Simulation summary

1. trigonal FePtPd$_2$ [P3m1, no. 156], spin-parallel state: optB86b-vdW N(E) within ~0.4 eV of E$_F$ 1.008 states/eV per atom, spin polarisation in the vicinity of the Fermi level -10.26 %, largest local spin magnetic moment μ$_{spin}$ 2.916 Bohr magnetons
2. Se2Br [C2/m], on the lattice of Se2Cl: rev-vdW-DF2 mean NN distance 2.582 angstrom, average nearest-neighbor distance at the 2-coordinate Br site 2.742 angstrom
3. HfZr2Co9 [R-3m]: MACE-MPA-0 (machine-learned potential) V/N 13.3 Å³ per atom
4. Zr2IrCo [R-3m], +2.25% shear strain between [110] and [001]: DFT (PBEsol) magnetic moment 0.00 μB per atom
5. orthorhombic BaSr$_4$Ca [Amm2, no. 38]: DFT (PBEsol) V/N 51.1 Å³ per atom
6. wurtzite zinc oxide, shear strain of +1.5% between the [11$\bar{2}$0] and [1$\bar{1}$00] directions: HSE06 hybrid DFT CBM effective mass 0.24 mₑ; vs experiment: unstrained ZnO (P63mc): electron mass = 0.3 m_e
7. rhombohedral Ga$_3$AlPSb$_3$ [R3m, no. 160]: HSE06 hybrid DFT theoretical bandgap energy 0.00 eV
8. monoclinic Hf$_2$VWC$_4$ [C2/m, no. 12], lattice parameters set to Hf$_2$NbWC$_4$ values: LDA (VWN) N(E) within ~0.2 eV of E$_F$ 0.395 states/eV per atom
9. TiPt3 [Pmmn]: revTPSS (remark: doubtful: it includes the strain energy of another functional's geometry) E$_{form}$ -0.83 eV per atom
10. trigonal UBi$_2$O$_6$ [P$\bar{3}$m1, no. 164]: LDA+U minimum optical phonon frequency ω$_{min}$ at the Γ point (imaginary modes negative) 58.93 1/cm, average high-frequency dielectric constant 7.309, orientationally averaged refractive index in the long-wavelength limit 2.703
11. triclinic BeK$_2$SiTeSe$_3$ [P1, no. 1]: r2SCAN meta-GGA directionally averaged hole effective mass (harmonic mean) 0.656 mₑ
12. TiTa2Al2 [P4/mbm]: HSE12 minimum optical phonon frequency ω$_{min}$ at the Γ point (imaginary modes negative) 101.4 1/cm
13. trigonal CoAl$_5$ [P$\bar{3}$m1, no. 164]: r2SCAN meta-GGA magnetic moment 0.13 μB per atom
14. Zn2PbSe4 [I-42m], on the lattice of Zn2SnSe4: DFT (PBEsol) (remark: doubtful: differences from other cells or methods may come from unequal k-meshes, smearings or other settings) compression modulus 33 GPa
15. cubic SmAuO$_3$ [Pm$\bar{3}$m, no. 221]: DFT (PBEsol) (remark: doubtful) N(E) within ~0.2 eV of E$_F$ 1.799 states/eV per atom
16. triclinic C$_5$H$_{16}$N$_2$O$_{10}$P$_2$ [P$\bar{1}$, no. 2], at 0.5 GPa: r2SCAN+D3(BJ) V/N 8.2 Å³ per atom; vs experiment: C5H16N2O10P2 (P-1) at ambient pressure: volume = 8.76 Å³/atom (193 K, diffraction)
17. cubic WCo$_7$ [Fm$\bar{3}$m, no. 225], lattice parameters set to WCu$_7$ values: DFT (PBEsol) N(E) within ~0.2 eV of E$_F$ 0.984 states/eV per atom, spin polarisation in the vicinity of the Fermi level -77.99 %, largest local spin magnetic moment μ$_{spin}$ 2.081 Bohr magnetons
18. rhombohedral Sb$_6$MoO$_{12}$ [R$\bar{3}$, no. 148]: PBEsol0 (remark: without LO-TO splitting) highest-frequency Γ mode without LO–TO splitting 883 1/cm
19. CuInTe2 [I-42d], -1.5% uniaxial strain along [001]: HSE06 hybrid DFT theoretical bandgap energy 1.03 eV; vs experiment: unstrained CuInTe2 (I-42d): band gap = 1.06 eV
20. rhombohedral Ge$_4$SnS$_2$Se$_3$ [R$\bar{3}$m, no. 166]: r2SCAN meta-GGA E$_{form}$ -0.18 eV per atom
21. monoclinic Pb$_3$Cd$_2$Sn$_3$S$_8$ [Cm, no. 8]: PET-OMAD-S (machine-learned potential) minimum optical phonon frequency ω$_{min}$ at the Γ point (imaginary modes negative) 40.73 1/cm
22. In2GaP3 [P-4m2]: DFT (PBEsol) E$_{form}$ -0.25 eV per atom
23. GeBi2Sb2Se7 [P-3m1]: evGW0@r2SCAN theoretical min. direct gap 0.451 eV
24. trigonal UAs$_2$O$_6$ [P$\bar{3}$m1, no. 164]: MS0 (remark: doubtful) CBM effective mass 3.39 mₑ
25. monoclinic C$_2$H$_6$Hg$_2$O$_6$S$_2$ [C2/c, no. 15], at 4.5 GPa: r2SCAN+D3(BJ) (remark: doubtful) directionally averaged hole effective mass (harmonic mean) 2.032 mₑ
26. tetragonal CSe$_2$ (carbon diselenide) [P4$_2$/mnm, no. 136]: optB88-vdW (remark: doubtful) directionally averaged hole effective mass (harmonic mean) 1.017 mₑ
27. monoclinic Co$_3$PdNi$_2$ [P2/m, no. 10]: DFT (PBEsol) V/N 11.2 Å³ per atom
28. rhombohedral YAgSe$_2$ [R$\bar{3}$m, no. 166]: r2SCAN meta-GGA theoretical bandgap energy 1.97 eV
29. monoclinic La$_8$As$_2$Sb$_2$SeS$_3$ [C2/m, no. 12]: PET-OMat-S (machine-learned potential) V/N 29.2 Å³ per atom
30. orthorhombic Mg$_4$La$_2$PtCd [Amm2, no. 38]: r2SCAN meta-GGA E$_{form}$ -0.46 eV per atom
31. rhombohedral CaCu$_3$SiGe$_3$O$_{12}$ [R$\bar{3}$, no. 148]: HSE06 hybrid DFT lattice parameter a 10.10 angstrom, c lattice constant 6.190 angstrom, mass density 6.097 g/cm^3, mean NN distance 1.899 angstrom
32. tetragonal PdPtNiGa [P4/nmm, no. 129]: MACE-MPA-0 (machine-learned potential) compression modulus 182 GPa